formula & space group & case & functional & remark & result & expt. \\
\hline
magnesium mercury chromium fluoride (MgHgCrF₆) & P4₂nm & - & r2SCAN meta-GGA & - & highest spin moment of any atom 3.690 μB & - \\
GaAl2N3 & P3m1 & +4.5% shear strain between [11-20] and [1-100] & PET-OMat-S+D3(BJ) (machine-learned potential) & - & strain energy per atom 9.361 meV atom⁻¹; shear component of the stress tensor 6.151 GPa & - \\
SnHfSiO₆ & P2 & - & GGA-PBEsol & doubtful & hole effective mass m_h* harmonically averaged over directions 3.663 m_0 & - \\
MgZnSnGeO₆ & R3 & external pressure of 4 GPa & RPBE & - & hole effective mass m_h* harmonically averaged over directions 2.277 m_0 & - \\
Ba3Ti2O7 & Fmm2 & +2% biaxial strain in the (001) plane, other dimensions held & PET-MAD-S 1.6 (machine-learned potential) & - & strain energy per atom 9.086 meV atom⁻¹; average in-plane normal stress (+ tensile, − compressive) 4.735 GPa & - \\
PdCuNiSn & F-43m & at 2.5 GPa & GGA-PBEsol & - & theoretical VBM–CBM gap 0.00 eV & - \\
Mg6CdZnO8 & C2/m & +2.25% uniaxial strain along [100] & GGA-PBE & - & average electron effective mass 0.32 m_0 & - \\
Sc2PbS4 & Pnma & +1.2% biaxial strain in the (001) plane & GGA-PBEsol & - & hole effective mass m_h* harmonically averaged over directions 0.644 m_0; strain energy per atom 2.045 meV atom⁻¹; average in-plane normal stress (+ tensile, − compressive) 1.352 GPa & - \\
ruthenium boride (RuB₂) & Pmmn & +1% uniaxial strain parallel to [001] & MACE-MPA-0 (machine-learned potential) & - & strain energy per atom 1.642 meV atom⁻¹; uniaxial stress (+ tensile, − compressive) 5.838 GPa & - \\
GeSiC₂ & R3m & external pressure of 1 GPa & PBE+D3(BJ) & - & mean atomic volume 14.5 Å3/atom & - \\
rutile NiF₂ & P4₂/mnm & +3% (001) biaxial strain & GGA-PBE & doubtful & strain energy per atom 5.665 meV atom⁻¹; average in-plane normal stress (+ tensile, − compressive) 2.877 GPa & - \\
ScZnAlO4 & R3m & -3% biaxial strain in the (0001) plane & GGA-PBEsol & - & lattice parameter along the a axis 3.118 Å; c-axis lattice parameter 25.87 Å; D_calc 4.606 g/cm^3; nearest-neighbor distance averaged over all atoms 1.910 Å; shortest bond length from Al to its first coordination sphere 1.800 Å; distance from Al to its farthest first-shell neighbor 1.911 Å & - \\
gold copper iodide (Au₃CuI₄) & R3̄m & - & GGA-PBE & - & D_calc 9.067 g/cm^3; nearest-neighbor distance averaged over all atoms 2.948 Å; lattice parameter along the a axis 4.202 Å; c-axis lattice parameter 41.75 Å; average of the 6 shortest interatomic distances from the Au site 3.020 Å & - \\
Li7NbO6 & R3 & - & PBE0@PBE & - & theoretical VBM–CBM gap 6.53 eV & - \\
fluorite CaF₂ & - & - & GGA-PBE & - & mean atomic volume 13.9 Å3/atom & volume = 13.59 Å³/atom (diffraction) \\
WO3 & Pm-3m & +1.5% uniaxial strain along [111] & PET-MAD-S 1.6 (machine-learned potential) & - & softest optical mode frequency at q = 0 (negative if unstable) -253.7 cm⁻¹ & - \\
ruthenium nickel silicide (RuNiSi₄) & R3̄m & - & PET-OMat-S (machine-learned potential) & - & mean atomic volume 14.3 Å3/atom & - \\
intermetallic LaPt₅ & P6/mmm & - & GGA-PBEsol & - & lattice parameter along the a axis 5.375 Å; c-axis lattice parameter 4.369 Å; D_calc 16.93 g/cm^3; nearest-neighbor distance averaged over all atoms 2.750 Å & a = 5.393, c = 4.388 Å \\
stishovite (SiO₂) & P4₂/mnm & - & SevenNet-0+D3(BJ) (machine-learned potential) & - & structural energy difference relative to the P1 form 29.42 meV atom⁻¹ & - \\
Ta₄SeTe & - & freestanding sheet & GGA-PBE & - & work function 3.77 eV & - \\
GaBNP & P3m1 & - & SCAN & - & electronic density of states near the Fermi level (within about 0.2 eV) 0.153 states/eV per atom; ⟨v_F⟩ 12.04 10⁵ m/s & - \\
wurtzite InP & - & - & GGA-PBE & without LO-TO splitting & top zone-centre optical mode 316 cm⁻¹ & InP (zinc blende, F-43m): highest zone-centre phonon = 302 cm⁻¹ (confocal micro-Raman) \\
Al₈Te₄Se₃S & P3m1 & -2.4% (0001) biaxial strain & r2SCAN+D3(BJ) & doubtful & average electron effective mass 0.62 m_0 & - \\
wurtzite HgTe & P6₃mc & - & GGA-PBE & doubtful & C44 10.32 GPa; ν_VRH 0.336; longitudinal wave speed c_L in a polycrystal 2.615 km/s; polycrystalline transverse sound velocity 1.300 km/s; Debye temperature from elastic wave velocities 130.4 K & HgTe (F-43m): Poisson's ratio = 0.35 (290 K, Hill average from single-crystal stiffnesses), longitudinal speed of sound = 2.76 km/s (298 K); HgTe (cubic, F-43m): Debye temperature = 143 K \\
CoNiSi4 & P4/mmm & -1.6% uniaxial strain along [100] & GGA-PBE & - & theoretical VBM–CBM gap 0.00 eV & - \\
magnesium sulfide (MgS) & P6₃mc & -0.75% (112̄0) biaxial strain & GGA-PBEsol & - & ε_⊥ (normal to the (112̄0) plane) 0.836 % & - \\
cementite-type Ni₃C & - & uniaxial strain ∥ [001]: +3.6%, transverse dimensions constant & GGA-PBEsol & - & theoretical VBM–CBM gap 0.00 eV & - \\
Cd2Ti2P3Cl3 & C2/m & - & DFT-LDA & - & theoretical minimum direct band gap 0.518 eV & - \\
PbCdS2 & P-6m2 & on the lattice of PbZnS2 & rVV10 & - & electronic density of states near the Fermi level (within about 0.2 eV) 0.546 states/eV per atom & - \\
Ge₇Si₃ & R3m & - & GGA-PBE & doubtful & average electron effective mass 0.13 m_0 & - \\
Ga₂PBi & R3m & -1% uniaxial strain parallel to [0001] & GGA-PBE & - & average Poisson strain 0.239 % & - \\
MgZnSe2 & P3m1 & - & GGA-PBE & without LO-TO splitting & top zone-centre optical mode 281 cm⁻¹ & - \\